Calculations on SnSi5 in I-4m2 (-1.2% uniaxial strain along [100]) with HSE06@PBE yield a calculated band gap of 0.8 eV.

Calculations on ZrS2 in I41/amd with AM05 yield a calculated band gap of 0.2 eV. Measurements on ZrS2 (phase not stated) find a band gap of 1.68 eV (indirect).

With PBE, we obtain for cubic barium metatitanate in Pm3̄m, no. 221 (+1.5% (110) biaxial strain) a calculated band gap of 1.7 eV. In experiments on unstrained BaTiO3 (Pm-3m), the band gap is 3.41 eV (thermal gap from high-temperature equilibrium conductivity (above 600 C), conductivity minimum vs PO2).

With LAK, we obtain for HfTaN in Pmn21 (Pmn21 order with 42% unlike pairs) a calculated band gap of 0.0 eV.

With RPBE, we obtain for Mg₂TiSiO₆ in R3, no. 146 (uniaxial [11̄00] strain of -3%) a calculated band gap of 3.3 eV.

With GW (G0W0@PBEsol), we obtain for CsCl-type RbI in Pm-3m a calculated band gap of 5.3 eV. Experimentally, RbI (rocksalt, Fm-3m) has a band gap of 6.1 eV.

With PBEsol, we obtain for PbSi₄Ge₅ in R3m, no. 160 a calculated band gap of 0.0 eV.

Calculations on Zr₃HfO₈ in P4̄m2, no. 115 (+2.25% (001) biaxial strain) with GW (G0W0@PBE) yield a calculated band gap of 5.2 eV.

Calculations on Au2S in Pn-3m with PBEsol yield a calculated band gap of 2.0 eV.

With HSE06@PBE, we obtain for HfZrBr₈ in P2, no. 3 (keeping the HfZrCl₈ lattice) a calculated band gap of 3.7 eV.

Calculations on LiFeN in P6₃mc, no. 186 with HSE06 yield a calculated band gap of 0.9 eV.

Calculations on SnCdSi₂O₆ in C2/c, no. 15 (keeping the SnZnSi₂O₆ lattice) with SCAN yield a calculated band gap of 3.2 eV.

With HSE06, we obtain for ZrWSSe₃ in P3m1, no. 156 a calculated band gap of 0.0 eV.

Calculations on Hf₃Si₃N₈ in Pm, no. 6 with PBE0@PBE yield a calculated band gap of 4.0 eV.

With HSE06@PBE, we obtain for In₃P₂As in P3m1, no. 156 a calculated band gap of 0.9 eV.

Calculations on B2 ruthenium monoaluminide in Pm3̄m, no. 221 (-0.75% (111) biaxial strain) with TPSS yield a calculated band gap of 0.0 eV. Experiment gives unstrained RuAl (Pm-3m) a band gap of 0 eV (metallic, no gap).

Calculations on Pd4Au3Ag2In3 in P-3m1 with SCAN yield a calculated band gap of 0.0 eV.

With HSE06@PBE, we obtain for MgCd₂Zn₃O₆ in P3m1, no. 156 a calculated band gap of 1.4 eV.

With rev-vdW-DF2, we obtain for hafnium(IV) telluride (HfTe₂) in P3̄m1, no. 164 (uniaxial [0001] strain of -1.2%) a calculated band gap of 0.0 eV.

With PBE0@PBE, we obtain for wurtzite gallium monophosphide a calculated band gap of 2.9 eV. When GaP (P63mc) is measured, the band gap is 2.19 eV (nanostructure, film, 10 K, photoluminescence excitation).

Calculations on WMoSeTe₃ in P3m1, no. 156 with GLLB-SC yield a calculated band gap of 0.9 eV.

Calculations on yttrium orthoscandate (YScO₃) in R3̄, no. 148 with PBE0 yield a calculated band gap of 7.0 eV. Experiment gives YScO3 (phase not stated) a band gap of 5.8 eV (film, co-sputtered on Ge).

With rev-vdW-DF2, we obtain for W₂Mo₂Se₇Te in Pm, no. 6 ((100) in-plane biaxial strain of +1.5%, no out-of-plane cell relaxation) a calculated band gap of 0.8 eV.

With vdW-DF-cx, we obtain for LiBi₆Se₈ in R3̄, no. 148 (keeping the LiMo₆Se₈ lattice) a calculated band gap of 0.0 eV.